First-principles data

GGA-PBE run on Al13Os4 [C2/m], -1.5% uniaxial strain along [100] finished: lattice parameter a = 17.45 Å, b = 4.259 Å, unit cell dimension c = 7.824 Å, density = 7.038 g/cc, mean nearest-neighbour distance = 2.552 Å, shortest Al–neighbor distance in the first coordination shell = 2.452 Å
rev-vdW-DF2 run on InPbTe [No. 166] finished: atomic volume = 38.3 Å3/atom
r2SCAN+rVV10 run on Sn3GeSe4 [No. 6], -1% biaxial strain in the (001) plane (remark: doubtful) finished: electron effective mass m* = 0.25 mₑ
GGA-PBE run on cubic perovskite strontium manganite (remark: not the ground state) finished: atomic volume = 11.3 Å3/atom [observed: SrMnO3 (P63/mmc): volume = 11.64 Å³/atom (diffraction)]
SevenNet-0 (machine-learned potential) run on WTi2VO8 [No. 21], +2.4% uniaxial strain along [010] (remark: doubtful: it relaxed to a cell whose proportions differ from the given one's by over 8%) finished: atomic volume = 12.4 Å3/atom
GGA-PBEsol run on InGaAl2O6 [P-3m1] finished: calculated E_gap = 2.62 eV
PET-OMat-S (machine-learned potential) run on ZrMoN2 [No. 187] finished: enthalpy of formation = -1.01 eV atom⁻¹
PET-OMat-S (machine-learned potential) run on Ta3Si5 [No. 123], at 5 GPa finished: atomic volume = 14.8 Å3/atom
PBE0 run on Al2PAs [No. 156] finished: calculated min. direct gap = 3.315 eV
vdW-DF2 run on ZnBi2Te4, sheet finished: IP = 5.51 eV
MACE-MPA-0 (machine-learned potential) run on Te2Nb2O9 [No. 43] finished: atomic volume = 15.8 Å3/atom
MACE-MPA-0 (machine-learned potential) run on calcite (calcium carbonate) (remark: without LO-TO splitting) finished: highest-frequency Γ mode without LO–TO splitting = 1400 1/cm [observed: CaCO3 (calcite, R-3c): highest zone-centre phonon = 1440 cm⁻¹ (powder, film, micro-Raman)]